Calculated properties

Formula	Symmetry	System	Method	Remark	Result	observed
Ca1 La2 Pt3	P4/mmm, #123	-	HSE06 hybrid DFT	-	theoretical band gap 0.00 eV	-
As4 Be1 Cd1 Ge2	I-4, #82	-	DFT-LDA	-	lowest zone-center optical phonon frequency (negative if imaginary) 65.92 cm^-1	-
Re2 Ta1 Ti1	Pmmm, #47	-	DFT-LDA	-	electronic density of states near the Fermi level (within about 0.2 eV) 0.516 states/eV per atom; mean Fermi velocity ⟨vF⟩ 6.106 10⁵ m/s	-
Au1 Rb1 Te1	P63/mmc, #194	-	GGA-PBEsol	-	crystal density 6.898 g/cm³; ⟨dNN⟩ 3.053 Å; a 4.684 Å; c lattice constant 10.39 Å; mean distance d_avg of the 12 nearest atoms from the Rb site 3.750 Å	a = 4.681, c = 10.375 Å (diffraction)
Ba2 La1 O6 Ru1	R-3, #148	+1% strain applied along the [0001] axis	PBEsol+DMFT	not the ground state	largest paramagnetic-state d-shell local moment at long times 2.390 Bohr magnetons; largest unscreened (instantaneous) d-shell local moment 2.702 Bohr magnetons	-
Ir1 La1 Pt1	Imma, #74	-	BLYP	-	electronic density of states near the Fermi level (within about 0.2 eV) 0.675 states/eV per atom	-
H1 Na1 Se1 Zn1	R-3m, #166	-	GGA-PBEsol	-	me* 0.18 m_e	-
Ag1 Ca2 Cd1	Fm-3m, #225	-	HSE06 hybrid DFT	without LO-TO splitting	highest-frequency Γ mode without LO–TO splitting 183 cm^-1	-
cesium dititanate	C2/m, #12	-	GGA-PBEsol	-	Hill shear modulus 30.05 GPa; Young's modulus (Voigt–Reuss–Hill average) 76.91 GPa; νH 0.280; longitudinal wave speed cL in a polycrystal 4.602 km/s; vt (polycrystal) 2.544 km/s	-
C1 Ca1 Cs1 F1 O3	P-6m2, #187	at the lattice parameters of CsSrCO3F	HSE06+BSE	-	electron–hole binding energy of the lowest direct excitonic state 1.724 eV; index of refraction n at a wavelength of 589 nm accounting for electron-hole attraction 1.675	-
Ge1 Se5 Sr4	I4, #79	-	HSEsol	doubtful	me* 0.40 m_e	-
Al1 Ga1 In1 N4 Y1	Pm, #6	-	r2SCAN meta-GGA	-	static k value 11.6	-
Br1 Cl1 H2 K4	P2/m, #10	at p = 6 GPa	PET-OMAD-S (machine-learned potential)	-	lowest zone-center optical phonon frequency (negative if imaginary) 44.27 cm^-1	-
Ag1 Co7	Fm-3m, #225	-	MACE-MPA-0 (machine-learned potential)	-	lowest zone-center optical phonon frequency (negative if imaginary) 73.03 cm^-1	-
zirconium(IV) nitride	R-3m, #166	-	AM05	-	volume per atom 12.1 Å^3/atom	Zr3N4 (I-43d): volume = 10.94 Å³/atom (diffraction)
Al1 In1 Mg1 Te4	I-4, #82	+2% strain applied along the [100] axis	DFT-LDA	-	theoretical band gap 1.39 eV	-
dizirconium silicide	I4/mcm, #140	-	r2SCAN meta-GGA	-	compression modulus 132 GPa	-
Br5 Cl1 Cs2 Rh1	I4mm, #107	-	AM05	doubtful: it includes the strain energy of another functional's geometry	formation energy from the elements -1.07 eV per atom	-
Mo1 W1	Cmmm, #65	-	PET-OMAD-S (machine-learned potential)	-	volume per atom 15.5 Å^3/atom	-
Ca1 I4 Sr1	P2/m, #10	-1% biaxial strain parallel to (100)	r2SCAN+D3(BJ)	-	lowest zone-center optical phonon frequency (negative if imaginary) 38.39 cm^-1	-
calcium pyroniobate	C2/m, #12	-	r2SCAN+D3(BJ)	-	formation energy from the elements -3.18 eV per atom	Ca2Nb2O7 (P21): formation enthalpy = -3346 kJ/mol (298.15 K)
Pb6 S1 Te5	P-3m1, #164	-	r2SCAN meta-GGA	-	a 4.554 Å; c lattice constant 22.29 Å; crystal density 7.936 g/cm³; ⟨dNN⟩ 3.203 Å	-
Sr2HFCl2	P-4m2	-	HSE12	doubtful	direction-averaged hole mass mh (harmonic mean) 1.722 m_e	-
Cd1 Na1 P1	F-43m, #216	-	r2SCAN meta-GGA	-	me* 0.05 m_e	-